C12H12O4 (C2/m, monoclinic), P = 4.5 GPa by HSE06+D3 → theoretical Eg (direct) 5.742 eV
NpBr4 (I4_1/amd, tetragonal) by GGA-PBEsol → formation energy from the elements -1.29 eV/atom; vs experiment: NpBr4 (C2/m): formation enthalpy -183 kcal/mol (298 K)
Li2Ga2Se3Te (C2, monoclinic) by SevenNet-0 (machine-learned potential) (remark: without LO-TO splitting) → top zone-centre optical mode 298 1/cm
Ti4AuC2As (P-6m2) by optB86b-vdW → D(E) averaged from about 0.2 eV below to about 0.2 eV above EF 0.748 states/eV per atom
V2Te9 (C2/c, monoclinic) by r2SCAN+D3(BJ) → formation energy from the elements -0.17 eV/atom
ScSiGeTaO8 (I-4m2, tetragonal), ε_biax = +0.8% in the (001) plane by GGA-PBEsol → V/N 10.9 Å3/atom
L10 NiPt, ε_biax = +2.4% in the (100) plane by r2SCAN-L → D(E) averaged from about 0.2 eV below to about 0.2 eV above EF 1.227 states/eV per atom, mean Fermi speed 3.530 10⁵ m/s, spin polarization around the Fermi energy -61.99 %, maximum spin magnetic moment on a single atom 0.810 Bohr magnetons, elastic strain energy 15.71 meV/atom, mean in-plane normal stress in the tension-positive convention 8.001 GPa; vs experiment: unstrained Ni0.5Pt0.5 (alloy, Fm-3m): ordered moment 0.28 μB (for Ni, magnetic diffuse neutron scattering)
Ta2Cr2AlC3 (P6_3/mmc, hexagonal), ε_biax = +1% in the (0001) plane by MGGAC → magnetic moment 0.40 μB per atom
ScB12 (Fm-3m), at 6 GPa by r²SCAN → length of lattice vector a 7.340 Å, crystallographic density Dx 2.934 g/cm3, mean nearest-neighbour distance 1.755 Å, distance from scandium to the closest atom in its first coordination shell 2.727 Å, longest Sc–X distance (X = first-shell neighbor) 2.727 Å, (V − V0)/V0 -2.527 %; vs experiment: ScB12 (UB12 type, Fm-3m) at ambient pressure: a = 7.402 Å (single crystal, single-crystal X-ray diffraction); ScB12 (cubic, Fm-3m) at ambient pressure: density 2.836 g/cm³ (X-ray density)
o-HfO2 (Pca2_1, orthorhombic), -1.5% [001] uniaxial strain by HLE16 → electron effective mass m* 1.60 m_0
Xe (P6_3/mmc, hexagonal) by HSE06+D3 → theoretical electronic band gap 7.38 eV; vs experiment: Xe (solid): band gap 9.3 eV (solid, at zero pressure)
PbO2 (Fm-3m, cubic), P = 1.5 GPa by r²SCAN → length of lattice vector a 5.314 Å, crystallographic density Dx 10.59 g/cm3, mean nearest-neighbour distance 2.301 Å, distance from oxygen to the closest atom in its first coordination shell 2.301 Å, longest O–X distance (X = first-shell neighbor) 2.301 Å, (V − V0)/V0 -0.899 %; vs experiment: PbO2 (fluorite, Fm-3m) at ambient pressure: a = 5.349 Å; PbO2 (plattnerite (rutile type), P42/mnm) at ambient pressure: density 9.42 g/cm³